DFT results

CuCdAlS3 [Cm], K on Al's site by r²SCAN, against HSE06's band edges -> defect emission peak energy 1.01 eV, classical energy barrier to non-radiative capture at the defect 2.13 eV
LaSb3O9 [P21/m] by PBE0 -> bandgap calculated with the PBE0 hybrid functional 4.05 eV
Ag8In8AsTe7Se8 [C2] by HSEsol -> calculated Eg 0.00 eV
Mn2Co3Ge [P-3m1] by DFT-r2SCAN -> formation energy from the elements -0.23 eV atom⁻¹
ErMoB3 [P21/m], (001) surface, slab: large by RPBE -> adsorption energy of atomic hydrogen at the GGA-RPBE level -1.02 eV
Rh3TlSnS2 [R-3m] by r²SCAN+rVV10 -> magnetic moment 0.00 μB/atom
NaPb2BiO6(10-10) slab [R3] by DFT-r2SCAN -> electron affinity at the semilocal level 4.85 eV, E_vac − E_VBM (semilocal DFT) 5.95 eV
LiTi16Fe15 [Fm-3m] by DFT-r2SCAN -> volumetric mass density 6.56 g cm⁻³, decomposition energy ΔEd (compound minus competing phases) 24 meV per atom, E_coh 4.77 eV atom⁻¹, total density of states (TDOS) at EF 0.19 per eV per atom
TmCu2Si2(112) slab [I4/mmm] by DFT-r2SCAN -> surface energy σ 1.57 J m⁻²
AcCu2Zn9 [I41/amd], (112) surface by DFT-r2SCAN -> surface energy σ 1.36 J m⁻²
Sc2MgHf [P4/mmm] by DFT-r2SCAN -> volumetric mass density 5.20 g cm⁻³, decomposition energy ΔEd (compound minus competing phases) 7 meV per atom, E_coh 4.06 eV atom⁻¹, total density of states (TDOS) at EF 0.87 per eV per atom
Th5Pb3(21-30) slab [P63/mcm] by DFT-r2SCAN -> WF 3.47 eV
AlSiCN(110) slab [Pmn21], slab: large by the study of adsorption in HSE06+D4 (starting from r²SCAN's structures) -> ΔE_H* (HSE06+D4) -1.05 eV
Lu2ZrO5 [C2/c], neutral O vacancy by DFT-HSE06 -> net moment change per monovacancy (ΔM_vac) 0.00 μ_B
hafnium oxide [Pca21], Cr_Hf center by the study of a defect in HSE06 (in r²SCAN's lattice) -> HSE06 donor ionization energy 5.09 eV, defect acceptor ionization energy EA − EV calculated with HSE06 1.56 eV
Mg3SbN [Pm-3m] by DFT-HSE06 -> calculated Eg 1.43 eV; vs observed: Mg3SbN (Pm-3m): smallest direct gap 1.3 eV (film, 295 K, optical absorption onset)